First-principles data

At the r2SCAN meta-GGA level, MgPbSSe (P4/mmm) shows an atomic volume of 24.4 Å3/atom. According to GGA-PBEsol, KInW₂O₈ (potassium indium double tungstate) (P3̄m1) has a polycrystalline shear modulus in the Voigt-Reuss-Hill approximation of 16.11 GPa, a VRH-averaged elastic modulus E of 41.33 GPa, a C11 of 82.73 GPa, a C12 of 39.31 GPa, a C13 of 13.37 GPa and a C33 of 31.91 GPa. According to HSE06 hybrid DFT, ordered Cd₀.₂₅Zn₀.₇₅O (P4̄m2) (under uniaxial strain of -0.5% in the [001] direction) has a theoretical band gap E_g of 1.83 eV. In the lab, Cd0.25Zn0.75O (alloy, P63mc) shows a band gap of 2.46 eV (film, near-band-edge luminescence). At the WC level, TiMoAl₂ (Imm2) (remark: doubtful: it includes the strain energy of another functional's geometry) shows a ΔH_f of -0.26 eV per atom. At the r2SCAN meta-GGA level, Ta₂CrCo (Fm3̄m) (lattice parameters set to Ta₂CrRu values) shows a frequency of the lowest Γ-point optical mode (negative values denote imaginary frequencies) of 148.3 1/cm. At the GGA-PBEsol level, Sc₂CdGa₃ (P3m1) shows a DOS near E_F (about ±0.2 eV) of 0.431 states/eV per atom, a polycrystalline shear modulus in the Voigt-Reuss-Hill approximation of 53.77 GPa, a VRH-averaged elastic modulus E of 133.2 GPa, a C11 of 158.6 GPa, a C12 of 70.24 GPa and a C13 of 45.80 GPa. At the HSE06 hybrid DFT level, La₆Sb₃Se₂S (C2/m) (under uniaxial strain of +3% in the [010] direction) shows a DOS near E_F (about ±0.4 eV) of 0.363 states/eV per atom, a strain energy of 11.99 meV atom⁻¹ and a uniaxial stress (+ tensile, − compressive) of 3.855 GPa. At the HSE06+D3(BJ) level, Ta₂NbPtS₈ (Pmm2) shows a ΔH_f of -0.98 eV per atom. At the HSE06 hybrid DFT level, AgCuSn (Cc) (remark: doubtful: it includes the strain energy of another functional's geometry) shows a ΔH_f of 0.08 eV per atom. At the GGA-PBEsol level, Mg3GeTe4 (I-42m) shows a ΔH_f of -0.54 eV per atom. According to r2SCAN meta-GGA, wurtzite BAs (P63mc) (at 12 GPa) has an a of 3.286 Å, a unit cell dimension c of 5.448 Å, a mass per unit volume of 5.589 g/cm³, an average nearest-neighbor distance ⟨d_NN⟩ of 2.018 Å, a minimum first-shell distance around B of 2.018 Å and a distance from B to its farthest first-shell neighbor of 2.035 Å. Measurements on BAs (F-43m) at ambient pressure find a density of 5.22 g/cm³. According to MACE-MPA-0 (machine-learned potential), YInCO (R3̄m) has an atomic volume of 16.3 Å3/atom. At the DFT-LDA level, PbGaAlTe₄ (P4/nbm) shows an atomic volume of 30.4 Å3/atom. According to MACE-MPA-0+D3(BJ) (machine-learned potential), LiBiOSe (P4/nmm) has an atomic volume of 17.4 Å3/atom. At the SevenNet-0 (machine-learned potential) level, NaHI₂ (I4/mcm) shows a frequency of the lowest Γ-point optical mode (negative values denote imaginary frequencies) of -1268 1/cm. According to OFR2, Zr₃ScAu₄ (I4mm) has a ΔH_f of -0.60 eV per atom. According to GGA-PBEsol, Y₃Ag₂AuCu₃In₃ (Imm2) has a ΔH_f of -0.42 eV per atom. At the PBEsol+D3(BJ) level, InGa₂Al₃As₆ (P3m1) ((0001) biaxial strain, ε_∥ = +4.5%, ε_⊥ = 0) shows a strain energy of 46.45 meV atom⁻¹ and a ⟨σ_∥⟩ (tension positive) of 6.519 GPa. At the MACE-MPA-0+D3(BJ) (machine-learned potential) level, ThNI (thorium nitride iodide) (P4/nmm) shows a frequency of the lowest Γ-point optical mode (negative values denote imaginary frequencies) of 64.86 1/cm. At the vdW-DF-C09 level, ordered Sn₀.₅Ge₀.₄Si₀.₁ (Imm2) (at 4 GPa) shows a DOS near E_F (about ±0.2 eV) of 0.066 states/eV per atom. According to PET-OMAD-S (machine-learned potential), MgHfCu₂Ga₂ (P3̄m1) (remark: without LO-TO splitting) has a top zone-centre optical mode of 276 1/cm. According to SCAN+rVV10, ordered In₀.₅Ga₀.₅As₀.₇₅P₀.₂₅ (C2) has a ΔH_f of -0.33 eV per atom. According to r2SCAN meta-GGA, Rb₂TiCl₂Br₄ (C2/m) has a static relative permittivity of 9.7. At the GGA-PBEsol level, 2H-copper aluminum dioxide (P6₃/mmc) ((112̄0) biaxial strain, ε = -2%) shows a frequency of the lowest Γ-point optical mode (negative values denote imaginary frequencies) of 57.54 1/cm, an orientation-averaged phonon thermal conductivity at 300 K of 62.90 W/m-K, an in-plane (⊥ c) lattice thermal conductivity at 300 K of 59.32 W/m-K, a c-axis κ_lat at 300 K of 70.06 W/m-K and an average κ_L at 300 K (isotopically pure) of 63.83 W/m-K. Experimentally, unstrained CuAlO2 (delafossite, R-3m) has a thermal conductivity of 3.5 W/(m K) (298 K, bulk material) and a thermal conductivity of 3.5 W/(m K) (298 K).